Calculated properties

trigonal Zr3HfSSe7 [P3m1]
functional: TM
directionally averaged hole effective mass (harmonic mean): 0.284 m_e

rhombohedral CdSrAsI [R-3m]
functional: PET-OMat-S+D3(BJ) (machine-learned potential)
atomic volume: 31.9 A^3/atom

rhombohedral HgMgO2 [R-3m]
functional: PBEsol
atomic volume: 13.3 A^3/atom

hexagonal ScCsO2 [P63/mmc]
functional: PBEsol
lowest zone-center optical phonon frequency (negative if imaginary): 48.79 cm⁻¹

cubic PbNiPtCd [F-43m]
functional: PBEsol
elastic stiffness c44: 30.76 GPa
polycrystalline Poisson's ratio ν (Hill average): 0.452

orthorhombic ZrGe (zirconium monogermanide) [Cmcm], (001) biaxial strain, ε_∥ = +3%, ε_⊥ = 0
functional: PBEsol
electronic density of states near the Fermi level (within about 0.2 eV): 0.378 states/eV per atom
mean Fermi velocity ⟨v_F⟩: 4.152 10⁵ m/s
ΔE vs. the undeformed cell: 29.99 meV/atom
mean in-plane stress (negative in compression): 8.098 GPa

tetragonal Zn3Mg2O5 [I-4m2], at 1.5 GPa
functional: HSE06
calculated direct gap E_g,dir: 3.154 eV
measured: Zn0.6Mg0.4O (alloy, wurtzite, P63mc): optical gap 4.35 eV (film, 298 K, approximate, excitonic absorption edge, barrier layers, optical transmittance)

tetragonal BiIn2Ni4Ti4Sb [I-4], -1.5% biaxial strain parallel to (001)
functional: LDA
ΔE vs. the undeformed cell: 6.559 meV/atom
mean in-plane stress (negative in compression): -4.244 GPa

orthorhombic Zn2MgSrH7F [Amm2]
functional: r2SCAN
m_e*: 0.37 m_e

tetragonal Ni2SrAs2 [I4/mmm], -1.5% biaxial strain parallel to (100)
functional: MACE-MPA-0 (machine-learned potential)
lowest zone-center optical phonon frequency (negative if imaginary): -37.65 cm⁻¹

tetragonal CuZnBa2 [P4/mmm], in the Ba2AuCu lattice
functional: LDA
calculated bandgap: 0.00 eV

hexagonal LiNbO2 (lithium niobite) [P63/mmc], -2% biaxial strain parallel to (10-10)
functional: SOGGA
atomic volume: 9.0 A^3/atom
measured: unstrained LiNbO2 (P63/mmc): volume 9.66 Å³/atom (diffraction)

trigonal SnSi7 [P3m1], +3.6% biaxial strain parallel to (0001)
functional: LDA
electronic density of states near the Fermi level (within about 0.2 eV): 0.095 states/eV per atom
ΔE vs. the undeformed cell: 31.03 meV/atom
mean in-plane stress (negative in compression): 6.158 GPa

hexagonal Al2Ti6C [P-62m]
functional: PBEsol
resistivity ρ at 300 K: 52.7 micro-ohm cm

orthorhombic MnTe (manganese telluride) [Cmc21], +1.2% biaxial strain parallel to (100)
functional: AM05+U
net spin moment: 0.00 Bohr magnetons per atom

cubic Pt3Ti5 [Im-3m]
functional: HSE12
electronic density of states near the Fermi level (within about 0.2 eV): 0.555 states/eV per atom